Simulation summary

Calculations on wurtzite AlN [P63mc] (-2% uniaxial strain along [0001]) with PBE0 yield a computed energy band gap of 6.2 eV. Experimentally, unstrained AlN (wurtzite, P63mc) has a band gap of 6.2 eV (298 K).
With DFT (PBEsol), we obtain for Ga2NP [P3m1, #156] an average volume per atom of 16 Å³ per atom.
Calculations on TaNbN [P4/nmm, #129] ((110)-plane biaxial strain: +2%) with DFT (PBE) yield a computed energy band gap of 0.0 eV.
Calculations on AgCu5Sn2 [Pm, #6] with MS2 (remark: doubtful: it includes the strain energy of another functional's geometry) yield a formation energy from the elements of 0.0 eV atom⁻¹.
Calculations on Mg2SnSiN4 [I-4] (+4.5% biaxial strain in the (001) plane) with PBE+D3 yield a computed energy band gap of 2.2 eV.
Calculations on WSSe [P-6m2, #187] with optB88-vdW yield an average volume per atom of 20 Å³ per atom.
Calculations on FeCo2Te4 [C2/m] (at 10 GPa) with DFT (PBE) yield a net magnetic moment μ of 0.1 μB/atom.
Calculations on CsO3Cl [R3m, #160] with r2SCAN+D4 yield an average volume per atom of 19 Å³ per atom. As measured, it has a volume of 19.67 Å³/atom (298 K, diffraction).
With PET-OMAD-S (machine-learned potential), we obtain for ordered Hf0.5Ti0.5Se2 [P-4m2, #115] (at a pressure of 6 GPa) an average volume per atom of 20 Å³ per atom.
With PET-OMat-S (machine-learned potential), we obtain for LaIn2N3 [P-3m1, #164] a C44 of 52.92 GPa.
With HSEsol, we obtain for a freestanding sheet of TiSnS4 (biaxial strain ε∥ = +2.4%) an electron affinity χ of 6.3 eV.
Calculations on LiOH [R3m, #160] (uniaxial strain ε = -1.5% along [0001]) with DFT (PBE) yield an E_strained − E_unstrained of 0.514 meV/atom and a uniaxial tensile stress (negative in compression) of -1.407 GPa.
Calculations on BeZn3S4 [P3m1, #156] with DFT (PBEsol) (remark: without LO-TO splitting) yield a highest-frequency Γ mode without LO–TO splitting of 581 cm^-1.
With r2SCAN meta-GGA, we obtain for Sn3Si5 [P-43m] (+2.4% uniaxial strain along [111]) a computed energy band gap of 0.5 eV.
With SevenNet-l3i5 (machine-learned potential), we obtain for TaNb2C3 [Amm2, #38] a bulk modulus B of 302 GPa.
Calculations on HfTiV2O8 [Pm] (+1.6% biaxial strain in the (010) plane) with DFT (PBEsol) yield a net magnetic moment μ of 0.2 μB/atom.
With AM05, we obtain for Mn3Fe3GaBi [P-6m2] (-2% uniaxial strain along [0001]) a net magnetic moment μ of 1.5 μB/atom.
Calculations on MoRu [P-6m2, #187] with PET-MAD-S 1.6 (machine-learned potential) yield a formation energy from the elements of 0.1 eV atom⁻¹.
With r2SCAN meta-GGA, we obtain for Nb3CN2 [Amm2, #38] an electronic density of states near the Fermi level (within about 0.2 eV) of 0.235 states/eV per atom.
With DFT (PBE), we obtain for a sheet of PtTa2S4Se2 (remark: doubtful: it includes the strain energy of another functional's geometry) a formation energy from the elements of -0.8 eV atom⁻¹.
With HSEsol, we obtain for Li2VNbO6 [R3, #146] a computed energy band gap of 3.9 eV.
Calculations on ordered In0.5Ga0.5P0.5Sb0.5 [R3m, #160] with PW91 yield a formation energy from the elements of -0.2 eV atom⁻¹.
Calculations on B2NP [R3m, #160] with DFT-LDA yield a computed minimum direct band gap of 1.720 eV.
Calculations on MgZn2O3 [P3m1, #156] (uniaxial strain ε = -1% along [1-100]) with rigid-ion Morse (force field) yield an E_strained − E_unstrained of 0.352 meV/atom and a uniaxial tensile stress (negative in compression) of -0.949 GPa.
With DFT (PBEsol), we obtain for ordered BaZr0.5Ti0.5O3 [P4/mmm, #123] (+2.4% uniaxial deformation along [001], cell otherwise fixed) a computed minimum direct band gap of 1.975 eV.
Calculations on a freestanding sheet of ZrSn2PtSe8 (biaxial strain ε∥ = +1.5%) with DFT (PBEsol) yield an average distance from each atom to its closest neighbor of 2.596 Å, a height difference Δz between the highest and lowest atoms of 3.174 Å, a distance from tin to the closest atom in its first coordination shell of 2.702 Å and a longest Sn bond length in the first coordination shell of 2.720 Å.
Calculations on vacancy-ordered double perovskite Cs2PtI6 ((001)-plane biaxial strain: +2.4%) with DFT (PBEsol) yield a computed energy band gap of 0.3 eV. As measured, unstrained Cs2PtI6 (Fm-3m) has an optical gap of 1.3 eV (powder, UV-vis-NIR with integrating sphere).
Calculations on In5AlP3As3 [P3m1, #156] (+3.6% shear, axes [11-20] and [1-100]) with DFT (PBEsol) yield an E_strained − E_unstrained of 3.618 meV/atom and a shearing stress (τ) of 1.240 GPa.
With DFT (PBEsol), we obtain for ordered Hf0.4Zr0.6N [R-3m, #166] (uniaxial strain ε = +1.2% along [1-100]) an average volume per atom of 12 Å³ per atom.
With optB88-vdW, we obtain for W2SeTe3 [P-6m2] (P3m1 order with 15% unlike pairs) a CBM effective mass of 0.46 m_e.
Calculations on InGaAl4N6 [Cm, #8] (uniaxial strain ε = -2.25% along [010]) with SevenNet-l3i5 (machine-learned potential) yield an average volume per atom of 11 Å³ per atom.
With DFT-LDA, we obtain for ordered Mg0.5Zn0.5O [P-4m2, #115] a cell parameter a of 3.216 Å, a c of 4.428 Å, a crystal density of 4.411 g/cm³, an average distance from each atom to its closest neighbor of 1.950 Å, a distance from zinc to the closest atom in its first coordination shell of 1.958 Å and a longest Zn bond length in the first coordination shell of 1.958 Å.